According to TASK, Cs4K2SbP (space group #187) has a calculated energy band gap of 1.99 eV.
At the LDA level, InGaWO6 (space group #163) shows a calculated energy band gap of 2.51 eV.
At the PET-OMat-S (machine-learned potential) level, LaMn2SiGeC (space group #99) shows an elastic constant C44 of 99.08 GPa, a ν_VRH of 0.227, a v_L (polycrystal) of 6.235 km/s, a transverse sound velocity v_t of the polycrystalline aggregate of 3.704 km/s and an elastic-constant Debye temperature T_D of 502.4 K.
At the r2SCAN-L level, Ti2Cu2GeSiSb2 (space group #115) shows a D(E) averaged from about 0.2 eV below to about 0.2 eV above E_F of 0.300 states/eV per atom.
According to vdW-DF2, Cd2Zn4STe2Se3 (space group Cm) has a calculated energy band gap of 0.58 eV.
According to PBEsol+SOC, YTiF6 (space group #225) has a D(E) averaged from about 0.2 eV below to about 0.2 eV above E_F of 0.891 states/eV per atom, a maximum site-projected spin moment of 0.879 μ_B and a maximum magnitude of the site-projected orbital moment of 0.072 μ_B.
At the HSE06+D3 level, TiS3 (space group P21/m) (+4.5% shear strain between [010] and [001]) shows a calculated lowest direct bandgap of 1.072 eV, a hole eff. mass (directional harmonic avg.) of 0.631 m_0, an E(ε) − E(0) of 1.434 meV/atom and a stress in shear of 0.538 GPa. When unstrained TiS3 (P21/m) is measured, the band gap is 0.9 eV (77 K, photocurrent spectroscopy) and the hole mass is 0.37 m_e (along a, nano-ARPES).
According to N12, RuPt4NiSi4 (space group Amm2) (+1% uniaxial strain along [100]) has a D(E) averaged from about 0.2 eV below to about 0.2 eV above E_F of 0.478 states/eV per atom.
At the SCAN+rVV10 level, AsTe (space group Cmcm) (remark: doubtful) shows a mean magnitude of the group velocity on the Fermi surface of 11.49 10⁵ m/s.
At the HSE06+D3 level, Sb2STe2 (space group #10) shows a minimum first-shell distance around Sb of 2.615 Å and a longest center-to-vertex distance in the Sb coordination polyhedron of 3.212 Å.
According to EV93, C12H16Cl4N2O6Pt (space group #2) (pressure: 2 GPa) has an electron effective mass m* of 1.98 m_0.
At the r2SCAN level, InB3N4 (space group Amm2) (remark: doubtful) shows a formation energy per atom of -0.48 eV per atom.
According to r2SCAN, ordered Mg0.25Cd0.75S (space group #160) has a volume per atom of 24.7 Å^3/atom.
At the r2SCAN level, UO3 (space group P212121) shows a calculated energy band gap of 2.29 eV. When UO3 (phase not stated) is measured, the band gap is 2.3 eV.
According to PBEsol, Pb2CoTeO6 (space group #148) (+1.2% uniaxial deformation along [0001]) has a net magnetic moment μ of 0.30 μB per atom.
At the rev-vdW-DF2 level, Ti2Sn2S5Se3 (space group #156) (fixed Hf2Sn2S5Se3 cell) shows a calculated lowest direct bandgap of 0.322 eV.
At the GW (G₀W₀@HSE06) level, Sc2SnTeSe4 (space group #1) shows a calculated energy band gap of 1.97 eV.
According to r2SCAN+rVV10, Al7PSb6 (space group #119) has a formation energy per atom of -0.27 eV per atom.
According to PBEsol+DMFT, SnMoSe4 (space group Cm) has a maximum long-time d-shell magnetic moment in the paramagnetic phase of 0.163 μ_B, a largest instantaneous d-shell magnetic moment of 1.801 μ_B and a quasiparticle mass renormalization of 1.088.
According to r2SCAN+D3(BJ), W3ZrS7Te (space group #156) (pressure: 1 GPa) has a calculated energy band gap of 0.00 eV.
According to r2SCAN, AsNO (space group Cc) (on the lattice of PNO) has a hole eff. mass (directional harmonic avg.) of 1.462 m_0, a modulus of rigidity (Hill average) of 20.26 GPa, a Young's modulus (Voigt–Reuss–Hill average) of 55.93 GPa, a ν_VRH of 0.380 and a v_L (polycrystal) of 4.752 km/s.
According to PET-MAD-S 1.6 (machine-learned potential), Sr4Sb2S (space group #139) (remark: without LO-TO splitting) has a highest-frequency Γ mode without LO–TO splitting of 348 cm-1.
According to r2SCAN, CaLiGa3 (space group I-4m2) (-1.5% uniaxial strain along [100]) has a c-axis lattice parameter of 11.03 Å, a density of 4.431 g/cm^3, an average distance from each atom to its closest neighbor of 2.662 Å, a minimum first-shell distance around Ga of 2.484 Å, a longest center-to-vertex distance in the Ga coordination polyhedron of 2.588 Å and an avg. transverse strain ε_T of 0.325 %.
At the PET-OMat-S (machine-learned potential) level, TaRuP (space group #62) shows a volume per atom of 14.2 Å^3/atom.
According to MEAM (force field), 4H-Ag (-1% uniaxial deformation along [11-20]) has a volume per atom of 16.8 Å^3/atom. Experiment gives unstrained Ag (P63/mmc) a volume of 18.04 Å³/atom (diffraction).
According to GFN1-xTB (tight binding), TiWS3Se (space group #156) (remark: doubtful: it relaxed to a cell whose proportions differ from the given one's by over 8%; without LO-TO splitting) has a highest-frequency Γ mode without LO–TO splitting of 411 cm-1.
At the LDA+U level, CaCoF6 (space group #166) (fixed BaCoF6 cell) shows a maximum site-projected spin moment of 3.484 μ_B.
According to PBEsol, CoNi5 (space group C2/m) (-1% biaxial strain in the (001) plane) has a D(E) averaged from about 0.2 eV below to about 0.2 eV above E_F of 1.290 states/eV per atom, a near-E_F spin polarization of -75.49 %, a maximum site-projected spin moment of 1.689 μ_B, an E(ε) − E(0) of 3.371 meV/atom and an average of the two in-plane principal stresses (tension taken as positive) of -5.170 GPa.
According to LDA, monoclinic CBr4 (pressure: 8 GPa) has a calculated lowest direct bandgap of 2.188 eV.
At the WC level, Fe6PtPd (space group #225) (+0.5% uniaxial deformation along [001]) shows a volume per atom of 12.5 Å^3/atom.
According to PBEsol+DMFT, Fe5Ni6Ga (space group #12) has a maximum long-time d-shell magnetic moment in the paramagnetic phase of 2.318 μ_B and a largest instantaneous d-shell magnetic moment of 2.603 μ_B.
At the PBEsol level, Ba2Pd4Sn3Bi (space group #115) shows a formation energy per atom of -0.72 eV per atom.